DFT results

According to HSE06@PBE, the (11-20) surface of AlGaAs2 (P3m1) (12.0 Å film) has a computed smallest direct gap of 2.034 eV.
At the DFT (LDA) level, a sheet of SnPtS2Se2 (C2/m) (1 layer) shows a computed smallest direct gap of 1.427 eV.
At the HSE06@PBE level, the α-cristobalite SiO₂ (001) surface (P4₁2₁2, No. 92) (film thickness 8.9 Å) shows a computed smallest direct gap of 5.438 eV. As measured, bulk SiO2 (P42/mnm) has an optical gap of 8.75 eV (single crystal, 290 K, optical absorption threshold).
According to MS2, hexagonal HfS₂ (P6₃/mmc, No. 194) (remark: doubtful: the gap is so narrow that the bands may be crossed or inverted) has a computed smallest direct gap of 0.986 eV.